Computed values

LAK predicts that TaSiC2 (P3m1) has an electronic DOS in a window of about ±0.4 eV centered on the Fermi energy of 0.177 states/eV per atom.

DFT-PBEsol gives hexagonal Mn$_5$Ge$_3$ (P6$_3$/mcm, #193) an electronic DOS in a window of about ±0.4 eV centered on the Fermi energy of 0.713 states/eV per atom, a DOS spin polarization near E$_F$ of -17.58 % and a largest local magnetic moment (spin contribution) of 3.003 Bohr magnetons. In experiments on it, the ordered moment is 2.82 μB (hexagonal D8_8 (Mn5Si3 type), single crystal, for Mn, 2 K, isothermal dc magnetization).

DFT-PBEsol gives orthorhombic Hf$_3$NbO$_8$ (Cmmm, #65) an electronic DOS in a window of about ±0.4 eV centered on the Fermi energy of 0.402 states/eV per atom.

DFT-PBEsol predicts that monoclinic Nb$_2$AlN$_3$ (C2/m, #12) (at the lattice parameters of Nb$_2$VN$_3$) has an electronic DOS in a window of about ±0.4 eV centered on the Fermi energy of 0.321 states/eV per atom.